compound & symmetry & system & functional & remark & result & measured \\
\hline
wolframite-type indium vanadate & P2/c & - & PBE & - & a-axis lattice constant 4.776 Å; b 5.720 Å; unit-cell edge length c 4.983 Å; ρ$_{calc}$ 5.609 g cm⁻³; nearest-neighbor distance averaged over all atoms 1.847 Å; β (conventional cell) 91.89 degrees & InVO4 (phase not stated): density = 4.61 g/cm³ (crystalline phase) \\
cadmium sulfide & I-4m2 & (001) biaxial strain, ε$_∥$ = -0.5% & PBE & - & a-axis lattice constant 4.174 Å; unit-cell edge length c 5.974 Å & - \\
zirconium(IV) nitride & Fd-3m & - & PBE & - & a-axis lattice constant 9.160 Å & - \\
L12 tantalum trialuminide & - & copper at the aluminum position, 1/24 substitution & PBE & - & a-axis lattice constant 3.989 Å; avg. dopant–NN distance (12 neighbors) 2.801 Å; ΔV$_{atom}$/V$_{atom}$ -0.800 % & - \\
AgCuAl$_2$ & P-6m2 & - & PBEsol & - & a-axis lattice constant 2.850 Å; unit-cell edge length c 8.389 Å; ρ$_{calc}$ 6.344 g cm⁻³; nearest-neighbor distance averaged over all atoms 2.610 Å; minimum distance between any two atoms 2.552 Å & - \\
cubic perovskite rubidium magnesium fluoride & Pm-3m & strontium at the rubidium position, 12.5% Sr-doped & r2SCAN & - & a-axis lattice constant 4.085 Å; avg. dopant–NN distance (12 neighbors) 2.757 Å; ΔV$_{atom}$/V$_{atom}$ 1.821 % & - \\
Cd2SSe & P63mc & - & r2SCAN & - & a-axis lattice constant 4.251 Å; unit-cell edge length c 13.88 Å; ρ$_{calc}$ 5.136 g cm⁻³; nearest-neighbor distance averaged over all atoms 2.576 Å; minimum distance between any two atoms 2.549 Å & - \\
B3 aluminum phosphide & - & selenium at the phosphorus position, 1/16 substitution & PBE & - & a-axis lattice constant 5.512 Å; avg. dopant–NN distance (4 neighbors) 2.558 Å; ΔV$_{atom}$/V$_{atom}$ 0.386 % & - \\
BiSbSeTe2 & Cm & - & PBEsol & - & a-axis lattice constant 19.89 Å; b 4.238 Å; unit-cell edge length c 7.335 Å; ρ$_{calc}$ 7.208 g cm⁻³; nearest-neighbor distance averaged over all atoms 2.939 Å; β (conventional cell) 97.65 degrees & - \\
In2NAs & R3m & - & PBEsol & - & a-axis lattice constant 3.859 Å; unit-cell edge length c 19.76 Å & - \\
Ti2AlN & P63/mmc & Sn substituting for Ti, 1 in 16 & PBEsol & - & a-axis lattice constant 2.966 Å; unit-cell edge length c 13.79 Å; avg. dopant–NN distance (3 neighbors) 2.516 Å; ΔV$_{atom}$/V$_{atom}$ 2.038 % & - \\
Ge3Si7 & R3m & P substituting for Ge (site 2 of 3), 1 in 9 & PBE & - & a-axis lattice constant 3.920 Å; unit-cell edge length c 47.82 Å; avg. dopant–NN distance (4 neighbors) 2.352 Å; ΔV$_{atom}$/V$_{atom}$ -1.134 % & - \\
lithium indium oxide & I4$_1$/amd & - & PBEsol & - & a-axis lattice constant 4.339 Å; unit-cell edge length c 9.270 Å & a = 4.316, c = 9.347 Å (tetragonal, α-LiFeO2 type, X-ray diffraction) \\
Cd$_3$SeTe$_2$ & P31m & - & r2SCAN & - & a-axis lattice constant 7.854 Å; unit-cell edge length c 7.427 Å & - \\
zinc germanium nitride & R3m & - & PBE & - & a-axis lattice constant 3.221 Å; unit-cell edge length c 15.97 Å & - \\
ordered GeS$_{0.25}$Se$_{0.75}$ & Pm & - & rev-vdW-DF2 & - & a-axis lattice constant 4.372 Å; b 3.842 Å; unit-cell edge length c 10.93 Å; β (conventional cell) 90.32 degrees & - \\
zinc-blende mercury selenide & - & - & PBE & - & a-axis lattice constant 6.271 Å; ρ$_{calc}$ 7.530 g cm⁻³; nearest-neighbor distance averaged over all atoms 2.715 Å; mean separation ⟨d⟩ between mercury and its 4 closest neighbors 2.715 Å & a = 6.085 Å (zincblende, 293 K), density = 8.239 g/cm³ (tiemannite, calculated from X-ray cell) \\
NbMoSe4 & Pmma & As substituting for Se (next to 1 Mo and 2 Nb), 1 in 16 & r2SCAN+D3(BJ) & doubtful: the cells may differ in a second way, such as a distortion that only some of them made, so their differences needn't come from the stated change & a-axis lattice constant 12.80 Å; b 3.384 Å; unit-cell edge length c 5.850 Å; avg. dopant–NN distance (3 neighbors) 2.554 Å; ΔV$_{atom}$/V$_{atom}$ -0.680 % & - \\
alpha-bismuth oxide & - & - & r2SCAN & - & a-axis lattice constant 5.881 Å; b 8.178 Å; unit-cell edge length c 7.497 Å; ρ$_{calc}$ 9.308 g cm⁻³; nearest-neighbor distance averaged over all atoms 2.160 Å; β (conventional cell) 112.8 degrees & a = 5.849, b = 8.164, c = 7.504 Å (alpha, monoclinic, 300 K, synchrotron powder XRD, on the paper's own axes), density = 9.371 g/cm³ (α (bismite), X-ray) \\
ordered Ge$_{0.5}$Si$_{0.5}$C & Amm2 & - & rev-vdW-DF2 & - & a-axis lattice constant 6.760 Å; b 6.332 Å; unit-cell edge length c 10.97 Å & - \\
HfTiW4 & F-43m & - & r2SCAN & - & a-axis lattice constant 7.520 Å & - \\
La$_2$SSe$_2$ & P-6m2 & - & PBE & - & a-axis lattice constant 4.635 Å; unit-cell edge length c 9.438 Å; ρ$_{calc}$ 4.425 g cm⁻³; nearest-neighbor distance averaged over all atoms 2.923 Å; minimum distance between any two atoms 2.676 Å & - \\
ZrN & P63/mmc & - & PBEsol & - & a-axis lattice constant 3.158 Å; unit-cell edge length c 5.429 Å; ρ$_{calc}$ 7.455 g cm⁻³; nearest-neighbor distance averaged over all atoms 2.273 Å; minimum distance between any two atoms 2.273 Å & ZrN (B1, Fm-3m): density = 7.3 g/cm³ (X-ray) \\
FeCo$_4$ & I4/mmm & - & PBEsol & - & a-axis lattice constant 2.452 Å; unit-cell edge length c 17.54 Å; ρ$_{calc}$ 9.183 g cm⁻³; nearest-neighbor distance averaged over all atoms 2.425 Å; minimum distance between any two atoms 2.419 Å & - \\